Simulation summary

formula	space group	system	theory	remark	result	measured
ScHfMo4	F-43m	at 2.5 GPa	PET-OMat-S (machine-learned potential)	-	lowest Γ-point phonon frequency excluding acoustic modes (imaginary reported as negative) 134.8 1/cm	-
skippenite (Bi2Se2Te)	-	biaxially strained by -0.75% in the (0001) plane	GFN1-xTB (tight binding)	without LO-TO splitting	highest phonon wavenumber at q = 0 (without LO–TO splitting) 210 1/cm	unstrained Bi2Se2Te (rhombohedral tetradymite-type, R-3m): highest zone-centre phonon = 159 cm⁻¹ (300 K, polarised micro-Raman)
Ni5SiAs	P4/mmm	-1% uniaxial strain along [001]	r2SCAN	without LO-TO splitting	highest phonon wavenumber at q = 0 (without LO–TO splitting) 331 1/cm	-
tetragonal CuKO	No. 139	biaxially strained by -1.5% in the (001) plane	PBEsol	-	strain energy 2.307 meV per atom; average in-plane stress (tensile positive) -1.322 GPa	-
CsNbF6	R-3m	-	PET-MAD-S 1.6 (machine-learned potential)	-	enthalpy of formation -3.41 eV/atom	-
monoclinic InRhBr6	No. 5	-	PET-OMat-S+D3(BJ) (machine-learned potential)	-	enthalpy of formation -0.93 eV/atom	-
hexagonal Al5CuY3	No. 189	-	PBEsol	-	bulk resistivity at room temperature 38.1 μΩ cm	-
Hf2Ge	I4/mcm	-0.5% uniaxial strain along [110]	r²SCAN+SOC	-	N(E) within ~0.2 eV of EF 0.331 states/eV per atom; strain energy 0.336 meV per atom; stress along the uniaxial loading direction (positive for tension) -1.139 GPa	-